C11: theory against experiment

### gamma-CuBr
| source | value | notes |
|---|---|---|
| PBE | 51.5 GPa | calculated |
| vdW-DF2 | 41.1 GPa | calculated |
| HSE06 | 50.2 GPa | calculated |
| PBE0 | 50.7 GPa | calculated |
| B3LYP | 45.1 GPa | calculated |
| BLYP | 43.9 GPa | calculated |
| HSEsol | 59 GPa | calculated |
| r2SCAN | 57.91 GPa | calculated |
| lab | 43.5 GPa | - |

### AgLa (Pm-3m)
| source | value | notes |
|---|---|---|
| CHGNet 0.3.0 (machine-learned potential) | 54.32 GPa | calculated |
| PET-OMat-S (machine-learned potential) | 74.16 GPa | calculated |
| PET-OMAD-S (machine-learned potential) | 59.01 GPa | calculated |
| r2SCAN | 66.57 GPa | calculated |
| PBEsol | 66.25 GPa | calculated |
| MACE-MPA-0 (machine-learned potential) | 62.03 GPa | calculated |
| PBE | 59.87 GPa | calculated |
| lab | 60.3 GPa | 270 K, elastic constant measurement |

### dhcp Pr (P63/mmc)
| source | value | notes |
|---|---|---|
| r2SCAN | 54.3 GPa | calculated |
| lab | 49.4 GPa | 295 K, measured values compiled by Hearmon |

### Yb (Fm-3m)
| source | value | notes |
|---|---|---|
| PBEsol | 21.69 GPa | calculated |
| r2SCAN | 17.75 GPa | calculated |
| PET-OMat-S (machine-learned potential) | 61.71 GPa | calculated |
| lab | 18.6 GPa | single crystal |